Within LDA, the Ru-Ga-Al compound Ru₂GaAl (No. 225) (fixed Co₂GaAl cell) (remark: without LO-TO splitting) is found to have a top zone-centre optical mode of 430 cm⁻¹.
hexagonal CrSi₂ (+3% [11-20] uniaxial strain) was studied in HSE06 (remark: without LO-TO splitting), where its top zone-centre optical mode equals 509 cm⁻¹. In experiments on unstrained CrSi2 (P6422), the highest zone-centre phonon is 456 cm⁻¹ (single crystal, 295 K, circularly polarised Raman).
the Ca-Pd-Ag compound Ca₂Pd₃Ag (No. 166) was studied in WC, where its electronic DOS in a window of about ±0.2 eV centered on the Fermi energy equals 0.430 states/eV per atom.
Within PBEsol, Zn₄SeTe₃ (No. 160) is found to have a V/N of 26.5 Å³ per atom.
the Cr-Co compound CrCo₄ (No. 87) was studied in PBEsol+SOC (remark: doubtful), where its calculated band gap equals 0.00 eV.
the Y-Fe-Al compound YFeAl₂ (No. 63) was studied in r2SCAN, where its softest optical mode frequency at q = 0 (negative if unstable) equals 107.6 cm⁻¹.
the magnesium tin selenide Mg₃Sn₂Se₅ (No. 166) was studied in SOGGA, where its V/N equals 22.7 Å³ per atom.
Within r2SCAN, the gallium aluminum arsenide GaAl₂As₃ (No. 21) (remark: doubtful) is found to have an effective mass of electrons of 0.19 m0.
the Mg-Y-Cu compound MgYCu₂ (No. 225) (fixed MgYAu₂ cell) was studied in r2SCAN, where its calculated band gap equals 0.00 eV.
the lanthanum nitride LaN (No. 194) (fixed YN cell) was studied in AM05, where its electronic DOS in a window of about ±0.2 eV centered on the Fermi energy equals 0.272 states/eV per atom and its average band velocity magnitude at EF equals 3.883 10⁵ m/s.
Within PBEsol, In₆P₄SbAs (No. 8) (-1.5% (010) biaxial strain) is found to have a V/N of 26.8 Å³ per atom.
Within PBEsol, the Ta-Al compound TaAl (No. 194) is found to have an intrinsic resistivity at 300 K of 14.6 μΩ·cm. In the lab, TaAl (phase not stated) shows a resistivity of 27 μΩ cm.